Calculated properties

Crystal  Symmetry  System  Functional  Remark  Result  measured
Ti3MoCo2  Fmm2  -  EAM (force field)  doubtful: it relaxed to a cell whose proportions differ from the given one's by over 8%  shear modulus (Hill average) 49.91 GPa; Young's modulus (Hill average) 134.8 GPa  -
Ga3AlP4  P-4m2  on the lattice of Ga3AlAs4  PET-MAD-S 1.6 (machine-learned potential)  -  shear modulus (Hill average) 43.79 GPa; Young's modulus (Hill average) 101.3 GPa; elastic constant C11 113.2 GPa; elastic constant C12 6.83 GPa; elastic constant C13 27.39 GPa; elastic constant C33 92.49 GPa  -
Pb2AsVO6  P4/mmm  -  PET-OMat-S (machine-learned potential)  -  shear modulus (Hill average) 73.46 GPa; Young's modulus (Hill average) 190.2 GPa; elastic constant C11 247.4 GPa; elastic constant C12 133.6 GPa; elastic constant C13 103.5 GPa; elastic constant C33 222.2 GPa  -
Ta5Co11  P4mm  -  MACE-MPA-0 (machine-learned potential)  -  shear modulus (Hill average) 78.12 GPa; Young's modulus (Hill average) 208.6 GPa; elastic constant C11 278.1 GPa; elastic constant C12 180.2 GPa; elastic constant C13 179.8 GPa; elastic constant C33 261.0 GPa  -
Ga6SbPS4  C2/m  -  PET-MAD-S 1.6 (machine-learned potential)  -  shear modulus (Hill average) 15.41 GPa; Young's modulus (Hill average) 42.25 GPa; Poisson's ratio (Hill average) 0.371; longitudinal speed of sound in a polycrystal 3.810 km/s; transverse speed of sound in a polycrystal 1.726 km/s; elastic Debye temperature 218.2 K  -
cubic Cu2Se  Fm-3m  -  DFT (r2SCAN)  -  shear modulus (Hill average) 5.15 GPa; Young's modulus (Hill average) 15.16 GPa; elastic constant C11 97.66 GPa; elastic constant C12 90.56 GPa; elastic constant C44 6.60 GPa; Poisson's ratio (Hill average) 0.473  -
BaCa4Si3  P4/mmm  -  SevenNet-l3i5 (machine-learned potential)  -  shear modulus (Hill average) 18.97 GPa; Young's modulus (Hill average) 48.74 GPa; elastic constant C11 62.22 GPa; elastic constant C12 26.59 GPa; elastic constant C13 26.37 GPa; elastic constant C33 56.84 GPa  -
diamond-cubic Ge  Fd-3m  -  DFT (r2SCAN)  -  shear modulus (Hill average) 54.10 GPa; Young's modulus (Hill average) 129.4 GPa; elastic constant C11 125.3 GPa; elastic constant C12 43.86 GPa; elastic constant C44 65.41 GPa  shear modulus 55.3 GPa, Young's modulus 128 GPa, C11 129 GPa (single crystal, 300 K), C12 48.3 GPa (single crystal, 298 K), C44 67 GPa (single crystal, 293 K, ultrasonic)
CaGa2Se4  I-4  -  PET-OMAD-S (machine-learned potential)  -  shear modulus (Hill average) 13.69 GPa; Young's modulus (Hill average) 35.08 GPa; elastic constant C11 66.89 GPa; elastic constant C12 18.45 GPa; elastic constant C13 20.01 GPa; elastic constant C33 23.43 GPa  -
LiInF2  P4/mmm  -  SevenNet-0 (machine-learned potential)  -  shear modulus (Hill average) 3.79 GPa; Young's modulus (Hill average) 10.93 GPa; elastic constant C11 36.67 GPa; elastic constant C12 34.38 GPa; elastic constant C13 23.01 GPa; elastic constant C33 52.79 GPa  -
HfTi2N3  I4/mmm  -  PET-MAD-S 1.6 (machine-learned potential)  -  shear modulus (Hill average) 146.8 GPa; Young's modulus (Hill average) 365.6 GPa; elastic constant C11 443.2 GPa; elastic constant C12 206.8 GPa; elastic constant C13 96.46 GPa; elastic constant C33 472.2 GPa  -
hexagonal CdTe  -  -  DFT-PBEsol  -  shear modulus (Hill average) 13.72 GPa; Young's modulus (Hill average) 37.01 GPa; elastic constant C11 59.98 GPa; elastic constant C12 33.66 GPa; elastic constant C13 27.50 GPa  CdTe (F-43m): shear modulus 14.2 GPa, Young's modulus 36.5 GPa (polycrystal, 298 K, hot-pressed)
BiIn2GaO6  R3  -  DFT-PBE  -  shear modulus (Hill average) 50.41 GPa; Young's modulus (Hill average) 134.1 GPa; elastic constant C11 234.0 GPa; elastic constant C12 127.4 GPa; elastic constant C13 79.82 GPa  -
K2Mn2PAs  P4mm  -  MACE-MPA-0 (machine-learned potential)  doubtful: it relaxed to a cell whose proportions differ from the given one's by over 8%  shear modulus (Hill average) 8.10 GPa; Young's modulus (Hill average) 21.03 GPa; Poisson's ratio (Hill average) 0.298; longitudinal speed of sound in a polycrystal 3.052 km/s; transverse speed of sound in a polycrystal 1.637 km/s; elastic Debye temperature 181.6 K  -
Co5Ag2Cu  P3m1  -  MACE-MPA-0 (machine-learned potential)  -  shear modulus (Hill average) 53.49 GPa; Young's modulus (Hill average) 142.5 GPa; elastic constant C11 252.4 GPa; elastic constant C12 132.3 GPa; elastic constant C13 72.33 GPa; elastic constant C33 226.1 GPa  -
YPdSb  F-43m  in the unit cell of YNiSb  SevenNet-l3i5+D3(BJ) (machine-learned potential)  -  shear modulus (Hill average) 43.68 GPa; Young's modulus (Hill average) 118.1 GPa; elastic constant C11 200.9 GPa; elastic constant C12 99.45 GPa; elastic constant C44 39.53 GPa; Poisson's ratio (Hill average) 0.352  -
K4TeO5  P-1  -  SevenNet-0 (machine-learned potential)  -  shear modulus (Hill average) 18.42 GPa; Young's modulus (Hill average) 46.79 GPa; Poisson's ratio (Hill average) 0.270; longitudinal speed of sound in a polycrystal 4.141 km/s; transverse speed of sound in a polycrystal 2.323 km/s; elastic Debye temperature 295.3 K  -
GeS  R3m  -  DFT (LDA)  -  shear modulus (Hill average) 40.51 GPa; Young's modulus (Hill average) 98.36 GPa; elastic constant C11 133.5 GPa; elastic constant C12 32.84 GPa; elastic constant C13 36.00 GPa  -
TaNbBi2  Imm2  -  DFT-PBEsol  doubtful  shear modulus (Hill average) 45.28 GPa; Young's modulus (Hill average) 121.2 GPa; Poisson's ratio (Hill average) 0.338; longitudinal speed of sound in a polycrystal 3.799 km/s; transverse speed of sound in a polycrystal 1.877 km/s; elastic Debye temperature 222.7 K  -
NaLaTi2O6  Fm-3m  -  MACE-MPA-0 (machine-learned potential)  -  shear modulus (Hill average) 102.5 GPa; Young's modulus (Hill average) 260.7 GPa; elastic constant C11 340.5 GPa; elastic constant C12 114.2 GPa; elastic constant C44 96.03 GPa; Poisson's ratio (Hill average) 0.271  -
zinc-blende SiGe  F-43m  -  Tersoff (force field)  -  shear modulus (Hill average) 56.96 GPa; Young's modulus (Hill average) 140.1 GPa; elastic constant C11 142.5 GPa; elastic constant C12 58.19 GPa; elastic constant C44 69.68 GPa  -
PbCd2S3  Cc  Cc order  DFT-PBE  -  shear modulus (Hill average) 7.15 GPa; Young's modulus (Hill average) 20.24 GPa; highest zone-centre vibration of the computed cell 267.2 cm⁻¹; energy relative to the Imm2 order -1.634 meV/atom; Poisson's ratio (Hill average) 0.415; longitudinal speed of sound in a polycrystal 3.149 km/s  -
LiPbH3  Pm-3m  on the lattice of LiBaH3  PET-MAD-S 1.6 (machine-learned potential)  -  shear modulus (Hill average) 18.34 GPa; Young's modulus (Hill average) 43.48 GPa; elastic constant C11 52.99 GPa; elastic constant C12 8.05 GPa; elastic constant C44 16.01 GPa; Poisson's ratio (Hill average) 0.185  -
ordered IrGe0.25Si0.75  Pm  -  PET-OMat-S (machine-learned potential)  -  shear modulus (Hill average) 78.98 GPa; Young's modulus (Hill average) 209.1 GPa  -
ZrTi2NbO8  P-1  -  SevenNet-0 (machine-learned potential)  -  shear modulus (Hill average) 76.98 GPa; Young's modulus (Hill average) 204.2 GPa  -
TiSiO4  F-43m  -  DFT-PBE  -  shear modulus (Hill average) 26.04 GPa; Young's modulus (Hill average) 72.49 GPa; Poisson's ratio (Hill average) 0.392; longitudinal speed of sound in a polycrystal 8.890 km/s; transverse speed of sound in a polycrystal 3.748 km/s  -
Sn3C2Ge  I-4m2  -  PET-MAD-S 1.6 (machine-learned potential)  -  shear modulus (Hill average) 16.98 GPa; Young's modulus (Hill average) 47.53 GPa; elastic constant C11 158.5 GPa; elastic constant C12 29.02 GPa; elastic constant C13 52.26 GPa; elastic constant C33 128.7 GPa  -
In2AlN3  P3m1  -  DFT-PBE  -  shear modulus (Hill average) 63.19 GPa; Young's modulus (Hill average) 164.7 GPa; elastic constant C11 235.8 GPa; elastic constant C12 91.35 GPa; elastic constant C13 78.10 GPa  -
Ga3In3N4As2  Cm  -  PET-OMat-S (machine-learned potential)  -  shear modulus (Hill average) 45.31 GPa; Young's modulus (Hill average) 116.9 GPa  -
Y2GaN3  I4/mmm  -  PET-OMat-S (machine-learned potential)  -  shear modulus (Hill average) 97.47 GPa; Young's modulus (Hill average) 238.4 GPa; elastic constant C11 274.6 GPa; elastic constant C12 43.88 GPa; elastic constant C13 98.05 GPa; elastic constant C33 265.4 GPa  -
SnPbGe2  P-4m2  -  MACE-MPA-0 (machine-learned potential)  -  shear modulus (Hill average) 14.79 GPa; Young's modulus (Hill average) 39.07 GPa; elastic constant C11 60.79 GPa; elastic constant C12 19.17 GPa; elastic constant C13 29.72 GPa; elastic constant C33 48.75 GPa  -
CsBa2AsCl2  P-6m2  -  DFT-PBE  -  shear modulus (Hill average) 9.78 GPa; Young's modulus (Hill average) 25.31 GPa; elastic constant C11 36.66 GPa; elastic constant C12 16.85 GPa; elastic constant C13 9.50 GPa  -